Simulation summary

| Crystal | Symmetry | System | Theory | Remark | net magnetic moment μ [Bohr magnetons per atom] | experiment |
|---|---|---|---|---|---|---|
| CrZrF6 | No. 225 | - | r²SCAN | - | 0.50 | - |
| MnZn3SeTe3 | No. 38 | external pressure of 1 GPa | PBEsol | - | 0.62 | - |
| O3-KCrS2 | - | FM state | LDA+U | - | 0.75 | - |
| CoPd | No. 65 | ε_[001] = -2%, uniaxial | PBEsol | - | 1.08 | unstrained CoPd (phase not stated): saturation moment per atom = 1.16 μB |
| B1 FeO | - | - | PBE | - | 2.00 | - |
| SrCaRu2O6 | No. 44 | ε_[100] = -0.75%, uniaxial | r²SCAN | - | 0.40 | - |
| VFe | No. 221 | - | PBEsol | - | 0.39 | saturation moment per atom = 0.41 μB (saturation magnetisation) |
| VN | No. 225 | cell parameters taken from NbN | PBE | doubtful | 0.58 | - |